## montroydite (mercury(II) oxide) [Pnma], (001) plane strained biaxially by +2%
PBEsol+D3(BJ) results
remark: doubtful: it relaxed to a cell whose proportions differ from the given one's by over 8%
cell volume per atom: 15 Å3/atom
measured: unstrained HgO (Pnma): volume = 16.07 Å³/atom (diffraction)

## ScGaAu₂O₆ [P2/m]
LDA results
remark: doubtful: it includes the strain energy of another functional's geometry
alloy formation enthalpy from the Cmmm parent compounds ScAuO₃ and GaAuO₃: 12.09 meV atom⁻¹

## MgNi2Al [P4/mmm]
BEEF-vdW results
frequency of the lowest Γ-point optical mode (negative values denote imaginary frequencies): 107.8 cm-1

## PdAuZn [I4mm]
HSE06 results
remark: doubtful: it includes the strain energy of another functional's geometry
ΔE_f: -0.4 eV/atom

## Sc4CuRuAg4 [Cmmm]
GGA-PBEsol results
DOS within ~0.4 eV of E_F: 0.559 states/eV per atom
modulus of rigidity (Hill average): 38.53 GPa
isotropic Young's modulus in the Voigt–Reuss–Hill (VRH) scheme: 103.8 GPa
highest Γ-point phonon frequency of the simulation cell: 260.3 cm-1
polycrystalline Poisson's ratio ν (Hill average): 0.347
polycrystalline longitudinal elastic wave velocity v_l: 4.702 km s⁻¹

## PbGeTe₄ [I422]
OFR2 results
DOS within ~0.2 eV of E_F: 0.169 states/eV per atom

## Cd2Zn2S3Te [R3m], -3% biaxial strain in the (0001) plane, other dimensions held
r²SCAN results
average nearest-neighbor distance: 2.406 Å
smallest first-neighbour distance of sulfur: 2.295 Å
largest S–ligand distance in the first coordination shell: 2.486 Å

## Ag₂ZnSiTe₄ [I4̄]
r2SCAN+D4 results
effective mass of electrons: 0.11 m₀

## NaLi₃Cu₄S₄ [C2/m]
HSE12s results
harmonic mean of the directional hole effective masses: 0.482 m₀

## InBPAs [P3m1]
PET-OMAD-S (machine-learned potential) results
cell volume per atom: 19 Å3/atom

## CaAl₂TiO₆ [R3̄]
HSE06 results
remark: doubtful: it includes the strain energy of another functional's geometry
ΔE_f: -3.2 eV/atom

## normal spinel magnesium aluminum oxide, (110) plane strained biaxially by -3%
HSE06 results
computed band gap E_g: 7.4 eV

## SrCuTeF [P4/nmm], +2.4% uniaxial deformation along [100]
GGA-PBEsol results
energy relative to the unstrained structure: 2.977 meV atom⁻¹
axial stress under uniaxial loading (tensile positive): 1.983 GPa

## Li3CrMo2O6 [C2/m]
r²SCAN results
remark: not the ground state; doubtful
magnetization M: 0.1 μB/atom

## La₃TaO₇ [Cmcm], keeping the Y₃TaO₇ lattice
r²SCAN results
computed smallest direct gap: 4.328 eV
measured: unstrained La3TaO7 (orthorhombic weberite, Cmcm): band gap = 4.6 eV

## Ti₂MoSi [P4₂/mmc]
HSE06 results
remark: doubtful: it includes the strain energy of another functional's geometry
ΔE_f: -0.4 eV/atom

## SrMgIn2Zn2 [P-3m1]
r2SCAN+rVV10 results
ΔE_f: -0.3 eV/atom

## As2SSe2 [C2/m]
rev-vdW-DF2 results
cell volume per atom: 23 Å3/atom

## SnPb₅O₈ [P1̄]
r²SCAN results
remark: doubtful: it includes the strain energy of another functional's geometry
ΔE_f: -1.3 eV/atom

## indium(III) antimonide-I, +2.4% uniaxial deformation along [110]
HSE06 results
remark: doubtful: the gap is so narrow that the bands may be crossed or inverted
computed band gap E_g: 0.1 eV
measured: unstrained InSb (zincblende, F-43m): band gap = 0.18 eV (298 K)

## AgCuIn₂Te₄ [I4̄2m], +2% biaxial (001) strain at constant perpendicular cell length
N12 results
energy relative to the unstrained structure: 6.422 meV atom⁻¹
avg. in-plane stress (+ = tension): 1.706 GPa

## CdAlAsO [Pca2₁]
HSE06 results
ρ_calc: 5.051 g/cm³
average nearest-neighbor distance: 2.069 Å
unit-cell edge length a: 6.610 Å
cell length b: 7.211 Å
unit-cell parameter c: 6.354 Å
average distance from Cd to its 3 nearest neighbors: 2.309 Å

## TaNiSi [P6̄m2]
MACE-MPA-0 (machine-learned potential) results
cell volume per atom: 14 Å3/atom

## Ni₉GaGe₂ [P3̄m1]
HISS results
DOS within ~0.4 eV of E_F: 0.144 states/eV per atom
spin polarisation of the electronic states near the Fermi level: 80.93 %
maximum local spin moment: 0.665 μ_B